Simulation summary

DFT-r2SCAN gives Pb4ScNb3O13 in R3m a mean atomic volume of 14.4 A^3/atom.
DFT-r2SCAN gives tetragonal ordered Mg₀.₅Zn₀.₅O in P4/mmm, #123 a mean atomic volume of 9.5 A^3/atom.
DFT-HSE06 predicts that trirutile Al₂TeO₆ has a mean atomic volume of 9.6 A^3/atom.
DFT-r2SCAN predicts that tetragonal Li₈Ca in I4/mmm, #139 has a mean atomic volume of 23.8 A^3/atom.
DFT-r2SCAN predicts that monoclinic GeNb₅WSeS₆ in Pm, #6 has a mean atomic volume of 20.1 A^3/atom.
r2SCANh predicts that orthorhombic Ba₆SrCuSn₈O₂₄ in Amm2, #38 has a mean atomic volume of 13.8 A^3/atom.
DFT-r2SCAN gives Mn2FeVN4 in P4/mmm a mean atomic volume of 9.1 A^3/atom.
r2SCAN+rVV10 gives Ra6AgS5 in P21/m a mean atomic volume of 37.0 A^3/atom.
r2SCAN+rVV10 predicts that Ca2SnS4 in Pnma has a mean atomic volume of 26.4 A^3/atom.
r2SCAN+rVV10 predicts that orthorhombic CdBeTe₂ in Pca2₁, #29 has a mean atomic volume of 27.8 A^3/atom.
DFT-r2SCAN predicts that monoclinic PbLa₂Bi₉O₂Se₇ in Cm, #8 has a mean atomic volume of 29.8 A^3/atom.
r2SCAN+rVV10 gives RaSnO3 in Pm-3m a mean atomic volume of 14.5 A^3/atom.
DFT-r2SCAN predicts that rhombohedral Fe₆Al₇ in R-3m, #166 has a mean atomic volume of 13.2 A^3/atom.
Experiment gives MnAs (Pnma) a volume of 16.73 Å³/atom (diffraction). DFT-r2SCAN gives alpha-MnAs in P6₃/mmc, #194 a mean atomic volume of 17.4 A^3/atom.
DFT-r2SCAN predicts that Hg2Al2S5 in C2 has a mean atomic volume of 23.4 A^3/atom.
DFT-r2SCAN gives NaFe4As2 in P42/mnm a mean atomic volume of 15.4 A^3/atom.
r2SCAN+rVV10 gives KBaPdTaO6 in Pnnm a mean atomic volume of 13.2 A^3/atom.
r2SCAN+rVV10 predicts that monoclinic Ba₂CBi in C2, #5 has a mean atomic volume of 34.2 A^3/atom.
DFT-r2SCAN gives rhombohedral Ti₃Ag₂N₂ in R-3m, #166 a mean atomic volume of 13.0 A^3/atom.
As measured, MgCuAl2 (Cmcm) has a volume of 16.55 Å³/atom (diffraction). DFT-r2SCAN gives MgCuAl2 in Cmcm a mean atomic volume of 16.2 A^3/atom.
DFT-r2SCAN gives monoclinic Na₁₂(CN₂)₅ in C2/m, #12 a mean atomic volume of 14.3 A^3/atom.
DFT-r2SCAN gives tetragonal Ba₂₄Zr₃TcO₃₁F in P4mm, #99 a mean atomic volume of 20.8 A^3/atom.
DFT-r2SCAN predicts that RaSiC3 in P6/mmm has a mean atomic volume of 17.2 A^3/atom.
DFT-r2SCAN gives orthorhombic RbScF₄ in Cmcm, #63 a mean atomic volume of 17.7 A^3/atom.
DFT-r2SCAN gives orthorhombic Hf₁₂Re₅Os₄Au₅ in Cmmm, #65 a mean atomic volume of 17.6 A^3/atom.
r2SCAN+rVV10 predicts that cubic MgPdTe in F-43m, #216 has a mean atomic volume of 21.2 A^3/atom.
DFT-r2SCAN gives orthorhombic Sr₃LaAl₈ in Cmcm, #63 a mean atomic volume of 24.8 A^3/atom.
r2SCAN+U predicts that tetragonal CuNiMnO₄ in P4₁22, #91 has a mean atomic volume of 10.0 A^3/atom.
DFT-r2SCAN predicts that tetragonal MgTiTeO₆ in P4₂nm, #102 has a mean atomic volume of 10.8 A^3/atom.
DFT-r2SCAN gives Si7B5C7 in Cm a mean atomic volume of 10.1 A^3/atom.
r2SCAN+rVV10 gives trigonal Cs₂PbC₁₄Bi₆ in P-3, #147 a mean atomic volume of 21.5 A^3/atom.
DFT-r2SCAN predicts that hexagonal Zr₇ReB₁₆ in P6/mmm, #191 has a mean atomic volume of 10.0 A^3/atom.